Ba$_{2}$Hf$_{3}$O$_{8}$ (P-4m2, #115) | r²SCANh | calculated band gap E$_{g}$ 4.8 eV
CsTiO$_{2}$ (P1, #1) | hybrid DFT (HSE06) | calculated band gap E$_{g}$ 1.3 eV
cesium hexachloroantimonate(V) (F-43m, #216) | HSEsol | calculated band gap E$_{g}$ 3.2 eV
δ-uranium(VI) oxide | hybrid DFT (HSE06) | calculated band gap E$_{g}$ 3.2 eV [experiment: band gap 2.17 eV (experimental value quoted from Idriss)]
α-quartz SiO2 (P3221) | DFT (PBE) | calculated band gap E$_{g}$ 5.7 eV [experiment: band gap 8.9 eV (α-quartz)]
Rb$_{2}$GeTeO$_{6}$ (R3, #146) | hybrid DFT (HSE06) | calculated band gap E$_{g}$ 4.6 eV
zinc blende manganese(II) selenide (F-43m, #216) | hybrid DFT (HSE06) | calculated band gap E$_{g}$ 3.2 eV [experiment: MnSe (F-43m): band gap 3.4 eV (film)]
AgTe$_{3}$ (Im-3m, #229) | HSEsol | calculated band gap E$_{g}$ 0.0 eV [experiment: AgTe3 (phase not stated): band gap 0 eV (a metal, no gap)]
iron dititanate (Cc, #9) | r²SCAN+U | calculated band gap E$_{g}$ 1.6 eV
NSe2Cl3 (P21/c) | r²SCAN+D4 | calculated band gap E$_{g}$ 1.0 eV
Ca2BN2(N3) (I-4m2) | hybrid DFT (HSE06) | calculated band gap E$_{g}$ 3.7 eV
BaSrSbCl (Pnma, #62) | hybrid DFT (HSE06) | calculated band gap E$_{g}$ 1.8 eV